Compound; Space group; System; Method; Remark; Result; experimental value
ordered Al₀.₅Ga₁.₅O₃; Cm, No. 8; +2% uniaxial deformation along [001]; DFT-PBE; -; "longest Ga–neighbour distance in the first coordination sphere 2.109 Å; mean transverse normal strain -0.627 %"; -
α-dilithium oxide; -; biaxial ε_∥ = +1.2%, (110) plane; GW (G₀W₀@PBE); -; computed band gap 7.27 eV; unstrained Li2O (Fm-3m): band gap = 8.0 eV
GeTiW; P6̄2m, No. 189; biaxial ε_∥ = -0.5%, (112̄0) plane; DFT (r2SCAN); -; "mean density of states in a window of roughly ±0.2 eV centred on E_F 0.759 states/eV per atom; energy difference ΔE with respect to the unstrained lattice 0.714 meV atom⁻¹; average in-plane normal stress (+ tensile, − compressive) -1.270 GPa"; -
WMo; Pmm2; -; DFT-PBEsol; -; longest W–neighbour distance in the first coordination sphere 2.725 Å; -
metallic silver; Fm3̄m, No. 225; -; TPSS; -; computed band gap 0.00 eV; band gap = 0 eV (a metal, no gap)
W3MoO12; Cm; at 5 GPa; DFT (r2SCAN); doubtful; ⟨d_NN⟩ 1.784 Å; -
Al₂N₄NbO₂Ta; P1, No. 1; -2.4% uniaxial deformation along [100]; DFT-PBE; -; "energy difference ΔE with respect to the unstrained lattice 3.488 meV atom⁻¹; uniaxial tensile stress (negative in compression) -2.691 GPa"; -
ordered Ge₀.₇Si₀.₃; R3m, No. 160; -; GFN1-xTB (tight binding); doubtful: the gap is so narrow that the bands may be inverted; electron effective mass 0.32 mₑ; -
Co₃CrCu₃Fe; P4̄m2, No. 115; -; DFT (LDA); doubtful: it includes the strain energy of another functional's geometry; heat of formation 0.18 eV per atom; -
monoclinic caustic soda; P2₁/m, No. 11; +2% (001) biaxial strain, out-of-plane dimension fixed; DFT-PBEsol; -; "⟨d_NN⟩ 1.416 Å; shortest H–neighbor distance in the first coordination shell 0.978 Å; longest H–neighbour distance in the first coordination sphere 0.978 Å"; -
Bi2O2Te; I4/mmm; -; MACE-MPA-0 (machine-learned potential); -; mean atomic volume 20.6 Å^3/atom; -
BaIPPb; Pmm2, No. 25; -; PW91; -; mean atomic volume 48.7 Å^3/atom; -